Computed values

crystal, symmetry, system, method, mean atomic volume [Å^3/atom], measured
SrPbO3, I4/mcm, -, r2SCAN, 15, SrPbO3 (Pnma): volume = 14.54 Å³/atom (diffraction)
β-copper(I) chloride, -, +1.6% uniaxial strain along [1-100], PET-OMAD-S+D3(BJ) (machine-learned potential), 18, unstrained CuCl (P63mc): volume = 21.25 Å³/atom (diffraction)
W3VGe4Si4, No. 44, at 7.5 GPa, PBE, 14, -
Ge5Si9, No. 160, -3% biaxial strain in the (0001) plane, PBEsol, 20, -
V4GaS8, F-43m, -, PET-OMat-S (machine-learned potential), 18, volume = 17.34 Å³/atom (diffraction)
Ga3InSe4, No. 156, -, PBE+D3(BJ), 26, -
lanthanum tetraboride, No. 127, -, LDA, 11, volume = 11.21 Å³/atom (diffraction)
ZnSnN2, P-6m2, -, LDA, 12, -
AlScAs2, No. 62, -, MACE-MPA-0 (machine-learned potential), 20, -
In2AlAs3, P3m1, -, PBE+D3(BJ), 27, -
NiCuSn2, P-6m2, -, PBEsol, 17, -
TiSiC2, No. 156, -, PET-OMat-S+D3(BJ) (machine-learned potential), 12, -
Ga3InSeS3, No. 156, +1.6% biaxial strain in the (0001) plane, PET-OMAD-S+D3(BJ) (machine-learned potential), 22, -
CdAu2SiS4, No. 121, at 4 GPa, PBEsol, 20, -
NiPt3Ge2Si2, No. 6, -0.8% biaxial strain in the (010) plane, SevenNet-0 (machine-learned potential), 15, -
Na4Br3Cl, Pm-3m, at 2 GPa, PET-OMAD-S+D3(BJ) (machine-learned potential), 22, -
cubic lanthanum aluminate, No. 221, -3% uniaxial strain along [001], MS2, 11, unstrained LaAlO3 (Pm-3m): volume = 11.11 Å³/atom (diffraction)
Co3Si, P63/mmc, spins alternating (0001) planes, PBEsol, 10, -
Ti2ZrPb3O9, No. 6, -, MACE-MPA-0+D3(BJ) (machine-learned potential), 14, -
TiNb2TaO8, Pm, +1.6% biaxial strain in the (010) plane, PBEsol, 12, -
BN, F-43m, +1.2% uniaxial strain along [110], non-SCC DFTB (tight binding), 6, unstrained BN (F-43m): volume = 5.91 Å³/atom (diffraction)
MgSn2Cd3Se6, No. 99, -, rVV10, 29, -
Sc2Se2Te, No. 160, -, LDA, 24, -
AlGa3O6, No. 146, -, PBE, 10, -